Computed values

- cubic AlTl2KF6 (space group Fm-3m, No. 225): DFT (r2SCAN) crystallographic density D_x 6.03 g/cc, energy above the convex hull of competing phases -6 meV atom⁻¹, E_coh per atom 4.36 eV atom⁻¹
- orthorhombic PaCuCs2Se4 (space group Fddd, No. 70): r²SCAN+rVV10 crystallographic density D_x 4.97 g/cc, energy above the convex hull of competing phases 179 meV atom⁻¹, E_coh per atom 4.08 eV atom⁻¹
- orthorhombic TcNiZnO4 (space group Imm2, No. 44): r²SCAN+U formation energy -1.61 eV atom⁻¹
- rhombohedral CoB2O3F2 (space group R32, No. 155): r²SCAN+U+rVV10 crystallographic density D_x 3.67 g/cc, energy above the convex hull of competing phases 152 meV atom⁻¹
- tetragonal Sn2Pd (space group I4/mcm, No. 140): DFT (r2SCAN) formation energy -0.27 eV atom⁻¹; vs experiment: Sn2Pd (I41/acd): formation enthalpy = -150 kJ/mol (at 300 K, by direct drop calorimetry)
- Mn4Ni3Pt (space group I4/mmm): DFT (r2SCAN) net magnetization 0.00 μB per atom
- MgNiTc2O6 (space group R32): r²SCAN+U calculated min. direct gap 1.71 eV
- monoclinic NbIrSr2O6 (space group C2/m, No. 12): DFT (r2SCAN) net magnetization 0.00 μB per atom
- tetragonal Cu4RbS3 (space group P4/mmm, No. 123): DFT (r2SCAN) crystallographic density D_x 5.04 g/cc, energy above the convex hull of competing phases 10 meV atom⁻¹, E_coh per atom 3.67 eV atom⁻¹, N(E_F) 0.47 per eV per atom; vs experiment: density = 4.975 g/cm³ (tetragonal, X-ray density)
- monoclinic Dy2TlSCl5 (space group C2/c, No. 15): DFT-PBE formation energy -1.99 eV atom⁻¹
- Ba5(O2)4(OH)2 (space group C2): DFT (r2SCAN) volume 15.8 Å³ per atom
- trigonal Er4Ba3O9 (space group P3, No. 143): hybrid DFT (HSE06) (remark: 4f levels left out) calculated min. direct gap 4.93 eV
- orthorhombic AlBaO2I (space group C2221, No. 20): r²SCAN+rVV10 shear modulus 25 GPa, tensile modulus 61 GPa
- monoclinic perovskite bismuth manganite (space group C2/c, No. 15): r²SCAN+U calculated min. direct gap 0.36 eV; vs experiment: band gap = 0.9 eV (monoclinic distorted perovskite, powder, soft X-ray emission and absorption)
- Li2Au2P2S6 (space group C2/m): optB86b-vdW net magnetization 0.00 μB per atom
- hexagonal TaKN2 (space group P63/mmc, No. 194): DFT (r2SCAN) net magnetization 0.00 μB per atom
- orthorhombic arsenic dioxide (space group Pnma, No. 62): an optimally tuned hybrid (PBE-based) tuned fraction of short-range exact exchange 28.2 %, position variance ⟨r²⟩ − ⟨r⟩² of the tuning Wannier function 1.16 Å²
- orthorhombic GaCa2As (space group Cmcm, No. 63): DFT (r2SCAN) crystallographic density D_x 3.38 g/cc, energy above the convex hull of competing phases 193 meV atom⁻¹, E_coh per atom 3.35 eV atom⁻¹, N(E_F) 0.49 per eV per atom
- monoclinic CuBiS2 (space group P21/m, No. 11): HSE06+D3 volume 20.9 Å³ per atom; vs experiment: CuBiS2 (Pnma): volume = 21.81 Å³/atom (diffraction)
- cubic Ta3I4Cl3 (space group Pa-3, No. 205): hybrid DFT (HSE06) calculated min. direct gap 1.72 eV
- tetragonal BiMgCs (space group P4/nmm, No. 129): DFT-PBE volume 39.9 Å³ per atom
- orthorhombic Bi2Cd2NaRb (space group Amm2, No. 38): DFT (r2SCAN) crystallographic density D_x 6.03 g/cc, energy above the convex hull of competing phases 35 meV atom⁻¹, E_coh per atom 1.77 eV atom⁻¹, N(E_F) 0.016 per eV per atom
- MgF2 (space group I41/amd): r²SCAN+D3 crystallographic density D_x 2.91 g/cc; vs experiment: MgF2 (sellaite, P42/mnm): density = 3.15 g/cm³ (specific gravity)
- cubic IrSc2 (space group Fd-3m, No. 227): DFT (r2SCAN) net magnetization 0.00 μB per atom